First-principles data

Crystal; Symmetry; System; Functional; Remark; Result; measured
InAlSb2; Cm, #8; +1% uniaxial strain along [001]; GGA-PBEsol; -; "d_max from Sb to its first coordination shell 2.832 Å; average strain perpendicular to the loading direction -0.308 %"; -
Pd2SiGe; P21, #4; -3% uniaxial strain along [010], other dimensions held; GGA-PBE; -; "DOS within ~0.2 eV of E_F 0.300 states/eV per atom; strain-induced change in total energy 10.98 meV per atom; uniaxial normal stress (compression negative) -7.795 GPa"; -
Ti2Pt2GeSi; R3m, #160; -; MACE-MPA-0 (machine-learned potential); -; bulk modulus K 169 GPa; -
L12 CuNi3; -; -; MACE-MPA-0 (machine-learned potential); -; minimum optical phonon frequency ω_min at the Γ point (imaginary modes negative) 176.4 1/cm; -
PbZnSSe; P3m1, #156; at 6 GPa; GLLB-SC; -; electron effective mass 0.80 m0; -
CPb3; P-4m2; -; PET-OMat-S (machine-learned potential); -; "single-crystal elastic constant C11 73.38 GPa; single-crystal elastic constant C12 17.45 GPa; single-crystal elastic constant C13 31.85 GPa; single-crystal elastic constant C33 90.88 GPa; single-crystal elastic constant C44 -3.46 GPa"; -
Hf5NbCN5; P3m1, #156; at 4 GPa; LDA; -; DOS within ~0.4 eV of E_F 0.296 states/eV per atom; -
Ta2Ti3CN4; Cm, #8; -; r2SCAN+rVV10; doubtful: it includes the strain energy of another functional's geometry; formation energy from the elements -1.3 eV/atom; -
rock-salt lead sulphide; -; -; GGA-PBE; -; calculated minimum direct band gap 0.491 eV; smallest direct gap = 0.41 eV (rocksalt, 300 K)
LaLuSc2O6; P-3m1; -0.5% biaxial strain in the (0001) plane; CHGNet 0.3.0 (machine-learned potential); -; "strain-induced change in total energy 0.529 meV per atom; half-trace of the in-plane stress tensor (compression negative) -1.145 GPa"; -
Ce2RuFeSi2; P-4m2, #115; -; LDA; doubtful; "DOS within ~0.2 eV of E_F 1.635 states/eV per atom; DOS spin polarization near E_F 13.29 %"; -
CeOS; F-43m; -; HSE; -; calculated minimum direct band gap 2.402 eV; -
Lu4Se3S; Pm-3m, #221; -; PET-OMat-S (machine-learned potential); -; "single-crystal elastic constant C11 194.2 GPa; single-crystal elastic constant C12 14.32 GPa; single-crystal elastic constant C44 -0.83 GPa"; -
Cr6AlSiC4; P-6m2, #187; -; GGA-PBE; -; calculated bandgap energy 0.0 eV; -
CaF2-type cobalt disilicide; -; -; GFN1-xTB (tight binding); -; minimum optical phonon frequency ω_min at the Γ point (imaginary modes negative) 308.3 1/cm; -
Ba2ZrTiO6; P4mm, #99; +1.5% biaxial strain in the (110) plane; rigid-ion Morse (force field); doubtful; volume 14 Å³ per atom; -
cubic SrTiO3; Pm-3m; -0.8% biaxial strain in the (001) plane; GGA-PBE; without LO-TO splitting; highest-frequency Γ mode without LO–TO splitting 525 1/cm; unstrained SrTiO3 (cubic perovskite, Pm-3m): highest zone-centre phonon = 544 cm⁻¹ (single crystal, 300 K, infrared ellipsometry)
Sr2ZrNbO6; Pmm2; on the lattice of Sr2ZrPbO6; GGA-PBEsol; -; "nearest-neighbor distance averaged over all atoms 2.186 Å; average distance from the Nb site to its 6 nearest neighbors 2.080 Å"; -
wurtzite indium(III) antimonide; -; -; LDA; doubtful; "polycrystalline shear modulus in the Voigt-Reuss-Hill approximation 20.66 GPa; VRH Young's modulus 54.05 GPa; single-crystal elastic constant C11 76.70 GPa; single-crystal elastic constant C12 37.72 GPa; single-crystal elastic constant C13 25.45 GPa; single-crystal elastic constant C33 92.59 GPa"; InSb (zincblende, F-43m): shear modulus = 24.2 GPa (isotropic polycrystal average), Young's modulus = 61.9 GPa (isotropic polycrystal average)
Li2NbTaO6; R3, #146; -; GGA-PBEsol; -; volume 11 Å³ per atom; -
SbInSeTe2; R3m, #160; -; PBE+D3(BJ); -; volume 29 Å³ per atom; -
AgNS3; R3c, #161; -; SevenNet-l3i5 (machine-learned potential); -; formation energy from the elements 0.4 eV/atom; -
InGaAl3P5; Imm2, #44; +2.4% biaxial strain in the (010) plane, other dimensions held; PBE+D4; -; electron effective mass 0.38 m0; -
AgTlVO4; Pnma; -; r²SCAN; -; largest atomic spin magnetic moment 0.000 μB; -
CdAuSb; P4/nmm; at 3 GPa; LDA; -; volume 23 Å³ per atom; -
niobium subcarbide; P-3m1, #164; +0.8% biaxial strain in the (0001) plane; r²SCAN; -; DOS within ~0.2 eV of E_F 0.349 states/eV per atom; -
LiHTaNbO6; R3, #146; -; revTPSS; -; harmonic average of the effective mass of holes over crystal directions 1.931 m0; -
ScInS3; -; two-dimensional structure, on the lattice of ScInSe3; MACE-MPA-0 (machine-learned potential); without LO-TO splitting; highest-frequency Γ mode without LO–TO splitting 395 1/cm; -
SnMoSe4; P2/m, #10; -; rev-vdW-DF2; -; volume 23 Å³ per atom; -
Al2BN3; P3m1; at 6 GPa; mBJ; -; electron effective mass 0.41 m0; -
cubic perovskite monostrontium ruthenate; -; -; LDA; not the ground state; "DOS within ~0.2 eV of E_F 0.753 states/eV per atom; DOS spin polarization near E_F 12.14 %"; -
Li2NbBiO6; R-3, #148; -3% biaxial strain in the (11-20) plane; GGA-PBEsol; without LO-TO splitting; highest-frequency Γ mode without LO–TO splitting 784 1/cm; -